DFT results

YRh2Sb (Fm-3m), (110) surface
functional: r²SCAN
work function: 3.3 eV

Ag_(1−x)Sc_x (x = 0.8%) with 25 nm crystallites and Σ5(310) grain boundaries
functional: VASP (PBEsol) with Borisov's relation
activation energy of silver at the annealed coverage: 0.659 eV
solute left in the grains: 0.301 at%
segregation energy: -0.546 eV

CePdBi<sub>2</sub> (P4/nmm, No. 129)
functional: r²SCAN
density: 10.32 g/cm³
energy above competing phases: 22 meV/atom
cohesive energy: 3.91 eV/atom
states at Fermi level: 0.69 per eV per atom

K<sub>4</sub>In<sub>2</sub>O<sub>3</sub> (C2/m, No. 12), (110) surface
functional: r2SCAN+rVV10
semilocal ionisation energy: 1.94 eV
semilocal electron affinity: 1.07 eV

CoRhO<sub>2</sub>(OH)<sub>2</sub> (Pm, No. 6)
functional: r2SCAN+rVV10
formation energy: -1.2 eV per atom

Li<sub>3</sub>AgO<sub>2</sub> (Iba2, No. 45), neutral vacancy on the silver sublattice (V<sub>Ag</sub>)
functional: r²SCAN
change of the net moment by a vacancy: 0.00 μB

KZnSb (P63/mmc), (11-20) surface
functional: GGA-PBE
surface energy: 0.4 J/m²

ScCu<sub>2</sub>Si<sub>2</sub> (I4/mmm, No. 139)
functional: r²SCAN
density: 5.23 g/cm³
cohesive energy: 4.76 eV/atom
states at Fermi level: 0.202 per eV per atom

Ag(100)|MgO|MgO|MnO at −2% strain
functional: VASP (PBE+U)
work function: 2.89 eV
ordering energy: 54.3 meV
film's stress: -14.6 N/m
work of separation: 0.344 J/m²

InGeTaO<sub>6</sub> (P312, No. 149)
functional: r²SCAN
electronic permittivity by r2SCAN: 4.42

Li<sub>2</sub>CuSn (F-43m, No. 216)
functional: r²SCAN
density: 5.32 g/cm³
energy above competing phases: -11 meV/atom
cohesive energy: 2.91 eV/atom
states at Fermi level: 0.25 per eV per atom

Pt<sub>3</sub>TlPb<sub>2</sub> (P6/mmm, No. 191)
functional: r²SCAN
formation energy: -0.1 eV per atom

Mg<sub>2</sub>Zr (I4/mmm, No. 139)
functional: GGA-PBEsol
density: 3.57 g/cm³
states at Fermi level: 0.83 per eV per atom

LaRh<sub>2</sub>P<sub>2</sub> (P4/nmm, No. 129), (100) surface
functional: RPBE
adsorption energy of C by RPBE: 2.71 eV
adsorption energy of CH3 by RPBE: 0.76 eV
adsorption energy of C less that of CH3 by RPBE: 1.95 eV

tungsten diphosphide (C2/m, No. 12)
functional: r²SCAN
calculated band gap: 0.0 eV
experimental value: WP2 (Cmc21): band gap 0 eV (a metal, no gap)

Au<sub>3</sub>Bi<sub>5</sub>Sb (P31m, No. 157)
functional: r2SCAN+rVV10
density: 11.84 g/cm³
energy above competing phases: 18 meV/atom
cohesive energy: 2.99 eV/atom
states at Fermi level: 0.47 per eV per atom